In1 O1 S2 Y1 (P4/nmm, #129) by LAK => hole effective mass (harmonic mean over directions) 0.857 m₀
huanzalaite (magnesium wolframate), +1% biaxial (001) strain at constant perpendicular cell length by BLYP => average electron effective mass 2.12 m₀
Np2 Rh2 Zn1 (P4/mbm, #127) by DFT-PBEsol => net spin moment 1.39 Bohr magnetons per atom
C2 N2 Se2 Sn1 (P-1, #2), at a pressure of 2 GPa by evGW0@r2SCAN => calculated Eg (direct) 3.480 eV
Cd2InBiO6 (R3) by rMGGAC => hole effective mass (harmonic mean over directions) 2.253 m₀
carborundum (P3m1, #156), +2% strain applied along the [1-100] axis by DFT (LDA) => calculated Eg (direct) 2.733 eV [measured: unstrained SiC (cubic, F-43m): smallest direct gap 6.0 eV (300 K)]
Cu1 F6 Rb2 Rh1 (Fm-3m, #225) by DFT-PBEsol => V/N 14.2 Å3/atom
Au1 Ge3 Sr1 (I4mm, #107) by DFT (LDA) => density of states within about 0.2 eV of the Fermi energy 0.241 states/eV per atom
C12H9NOS2 (P21/c, #14), at a pressure of 2 GPa by PBEsol+D3(BJ) => hole effective mass (harmonic mean over directions) 1.468 m₀
copper cadmium tin selenide (Aem2, #39) by DFT (LDA) => calculated bandgap 0.00 eV [measured: Cu2CdSnSe4 (I-42m): band gap 0.96 eV]
C4H10F4GeS2 (P21/c, #14) by r2SCAN+rVV10+SOC => E_form -0.79 eV per atom
InCrFBrCl (Pmm2), no spin by DFT-PBEsol => density of states within about 0.2 eV of the Fermi energy 1.645 states/eV per atom, energy difference ΔE relative to the ferromagnetically initialised solution 2004 meV per Cr atom
B2 MnPd (Pm-3m) by MS1 (remark: not the ground state; doubtful) => average Fermi velocity 5.393 10⁵ m/s
Ag4 Ni5 (I4/m, #87) by DFT-PBEsol => V/N 13.4 Å3/atom
B6 Ta5 Zr1 (C2/m, #12) by DFT-r2SCAN => V/N 12.4 Å3/atom
Ta2Sn3S6Se4 (P3m1) by DFT-HSE06 (remark: doubtful: it includes the strain energy of another functional's geometry) => E_form -0.59 eV per atom